CO$_{4}$Si (P$\bar{6}$m2, no. 187); r2SCAN+D3(BJ); mean atomic volume: 13 Å³/atom
AgCu$_{11}$Al$_{4}$ intermetallic (P$\bar{4}$m2, no. 115), +0.5% biaxial strain in the (001) plane; EAM (force field) (remark: doubtful: it relaxed to a cell whose proportions differ from the given one's by over 8%); mean atomic volume: 14 Å³/atom
dialuminum triselenide (R3, no. 146); PET-OMat-S (machine-learned potential); mean atomic volume: 26 Å³/atom [experimental value: Al2Se3 (Cc): volume 24.63 Å³/atom (diffraction)]
BInN$_{2}$ (P3m1, no. 156); PET-OMAD-S (machine-learned potential); mean atomic volume: 10 Å³/atom
PdNi3Si8 (P4/mmm); DFT-PBE; mean atomic volume: 14 Å³/atom
K$_{2}$S$_{5}$Si$_{3}$Sr$_{8}$ (Fmm2, no. 42); SevenNet-l3i5 (machine-learned potential); mean atomic volume: 30 Å³/atom
B2 NbRu (Pm-3m); DFT-PBE; mean atomic volume: 16 Å³/atom [experimental value: volume 16.14 Å³/atom (diffraction)]
metallic silver, at 12 GPa; DFT-PBEsol; mean atomic volume: 15 Å³/atom [experimental value: Ag (Fm-3m) at ambient pressure: volume 17.05 Å³/atom (293 K, diffraction)]
ordered Ga$_{0.5}$Al$_{0.5}$P (P$\bar{4}$m2, no. 115), -0.8% biaxial strain in the (100) plane; PET-OMat-S (machine-learned potential); mean atomic volume: 21 Å³/atom
2H-Si$_{0.5}$Ge$_{0.5}$; optB88-vdW; mean atomic volume: 22 Å³/atom
wurtzite AlN (P63mc), +0.5% uniaxial strain along [1-100]; DFT-PBEsol; mean atomic volume: 10 Å³/atom [experimental value: unstrained AlN (P63mc): volume 10.43 Å³/atom (diffraction)]
tetragonal chalcocite (dicopper sulfide), +0.5% uniaxial strain along [110]; DFT-PBEsol; mean atomic volume: 14 Å³/atom [experimental value: unstrained Cu2S (P43212): volume 15.02 Å³/atom (diffraction)]
ordered Ge$_{0.375}$Si$_{0.625}$ (Cm, no. 8), +2% uniaxial strain along [100]; DFT (LDA); mean atomic volume: 21 Å³/atom
hydrogen chloride (I4mm, no. 107), at 3 GPa; DFT (LDA); mean atomic volume: 14 Å³/atom [experimental value: HCl (Cmc21) at ambient pressure: volume 19.77 Å³/atom (diffraction)]
GePt$_{3}$Si$_{3}$Zr (Pm, no. 6), at 4 GPa; DFT-PBE; mean atomic volume: 16 Å³/atom
TaNb2AsP2 (Cm), +2% uniaxial strain along [100]; DFT-r2SCAN; mean atomic volume: 17 Å³/atom
Hf3V3Al6C10 (P-3m1), -1.5% biaxial strain in the (0001) plane; MACE-MPA-0 (machine-learned potential); mean atomic volume: 11 Å³/atom
Ag$_{2}$Li$_{4}$BiSb (silver lithium bismuth antimonide) (P4/nmm, no. 129), -1% uniaxial strain along [100]; DFT-PBEsol; mean atomic volume: 18 Å³/atom
AsNb$_{4}$P$_{5}$Ta$_{2}$ (Cm, no. 8), +2% uniaxial strain along [010]; PET-MAD-S 1.6 (machine-learned potential); mean atomic volume: 16 Å³/atom
elemental tantalum (Fm$\bar{3}$m, no. 225); DFT-PBE; mean atomic volume: 19 Å³/atom [experimental value: Ta (P-421m): volume 18.44 Å³/atom (295 K, diffraction)]
Ca6SnGeO2 (P4/mmm), +1.2% biaxial strain in the (001) plane; DFT-PBEsol; mean atomic volume: 21 Å³/atom
Cu$_{2}$AuCl$_{3}$ (copper gold chloride) (P$\bar{3}$m1, no. 164); DFT-PBEsol; mean atomic volume: 17 Å³/atom
TiYO$_{3}$ (titanium yttrium oxide) (P3m1, no. 156); DFT-PBE; mean atomic volume: 12 Å³/atom [experimental value: TiYO3 (Pnma): volume 11.47 Å³/atom (127 K, diffraction)]
beta-Ge3N4 (P63/m); PET-OMAD-S (machine-learned potential); mean atomic volume: 12 Å³/atom
AsGaInSb (R3m, no. 160), +1% biaxial strain in the (10-10) plane; MACE-MPA-0 (machine-learned potential); mean atomic volume: 31 Å³/atom
LiAlPI (P63mc); PET-MAD-S 1.6 (machine-learned potential); mean atomic volume: 26 Å³/atom
Mn2CoNiGe2 (P-6m2), -1.5% biaxial strain in the (0001) plane; DFT-PBEsol; mean atomic volume: 12 Å³/atom
Al4AsN3 (P-43m); DFT-PBEsol; mean atomic volume: 13 Å³/atom
hcp platinum; DFT-PBEsol; mean atomic volume: 15 Å³/atom [experimental value: Pt (Fm-3m): volume 15.08 Å³/atom (diffraction)]
Al$_{4}$AsGaP$_{4}$ (R3m, no. 160), at 2 GPa; DFT (LDA); mean atomic volume: 20 Å³/atom
AsB$_{2}$N (P$\bar{4}$m2, no. 115), +0.5% biaxial strain in the (110) plane; DFT-PBEsol; mean atomic volume: 10 Å³/atom
PtNiRu2 (C2/m); PET-OMat-S (machine-learned potential); mean atomic volume: 14 Å³/atom